Simulation summary

Crystal & Space group & Case & experiment & Theory & Remark & Result \\
\hline
rhombohedral Cu$_3$In$_4$ & R$\bar{3}$m & - & - & DFT (PBEsol) & - & E$_{form}$ 0.06 eV per atom \\
orthorhombic barium aluminate (BaAl$_2$O$_4$) & Ama2 & - & BaAl2O4 (P63): formation enthalpy -2324 kJ/mol (298 K, Kubaschewski's thermochemical tables) & r2SCAN meta-GGA & - & E$_{form}$ -3.33 eV per atom \\
Rb2K2Na4Se3S & I4mm & - & - & DFT (PBEsol) & - & bulk modulus K 22 GPa \\
monoclinic Sn$_4$Se$_5$S$_3$ & Cm & - & - & PBEsol+D3(BJ) & doubtful: it includes the strain energy of another functional's geometry & ΔE$_{mix}$ vs. Fd$\bar{3}$m SnS$_2$ and Fd$\bar{3}$m SnSe$_2$ 2.453 meV atom⁻¹ \\
cubic TiPdNiGa & F$\bar{4}$3m & on the lattice of TiPdNiAl & - & DFT (PBEsol) & - & DOS within ~0.2 eV of E$_F$ 0.828 states/eV per atom; ⟨v$_F$⟩ 2.957 10⁵ m/s; largest single-site spin moment (m$_{max}$) 0.000 μB \\
Cs2CaBrClI2 & Immm & - & - & PET-OMat-S (machine-learned potential) & - & V/N 44.7 Å3/atom \\
orthorhombic BaCaMo$_4$O$_8$ & Amm2 & +2.4% uniaxial strain along [001] & - & r2SCAN meta-GGA & - & DOS within ~0.4 eV of E$_F$ 0.303 states/eV per atom \\
orthorhombic Zr$_2$AgIn & Pmmm & - & - & PET-OMAD-S (machine-learned potential) & - & lowest zone-center optical phonon frequency (negative if imaginary) 95.70 cm-1 \\
rhombohedral CdZn$_4$S$_2$Te$_3$ & R3m & +0.8% biaxial strain in the (10-10) plane & - & r2SCAN meta-GGA & - & V/N 26.3 Å3/atom \\
tetragonal Mg$_2$Cd$_2$ZnTe$_5$ & I$\bar{4}$m2 & - & - & r2SCAN+rVV10 & doubtful: it includes the strain energy of another functional's geometry & E$_{form}$ -0.71 eV per atom \\
RbBrCl2 & R-3m & - & - & r2SCAN meta-GGA & - & effective mass of electrons 1.15 mₑ \\
hexagonal nickel germanide (NiGe) & P6/mmm & - & - & DFT (PBEsol) & - & DOS within ~0.2 eV of E$_F$ 0.635 states/eV per atom; direction-averaged Drude plasma frequency 4.972 eV; ħω_p,ab 3.945 eV; free-carrier plasma energy in the c direction 6.561 eV; orientationally averaged ρλ figure of merit 10.28 10⁻¹⁶ Ω m²; in-plane ρ$_0$ × λ (⊥ c) 13.91 10⁻¹⁶ Ω m² \\
MgCdZn3Te5 & Imm2 & - & - & PET-MAD-S 1.6 (machine-learned potential) & - & V/N 30.8 Å3/atom \\
tetragonal Cr$_3$WSb$_8$ & P422 & -3.6% biaxial strain in the (110) plane & - & DFT (PBEsol) & - & DOS within ~0.4 eV of E$_F$ 0.706 states/eV per atom; near-E$_F$ spin polarization 17.24 %; largest single-site spin moment (m$_{max}$) 2.334 μB; total energy per atom referenced to zero strain 35.62 meV atom⁻¹; ⟨σ$_∥$⟩ (tension positive) -8.297 GPa \\
monoclinic Cd$_3$HgSb$_4$As$_2$P$_2$ & Cm & - & - & DFT (PBEsol) & - & bulk modulus K 43 GPa \\
rhombohedral Sn$_5$C$_2$Ge$_3$ & R3m & at 4 GPa & - & DFT (PBEsol) & - & V/N 22.0 Å3/atom \\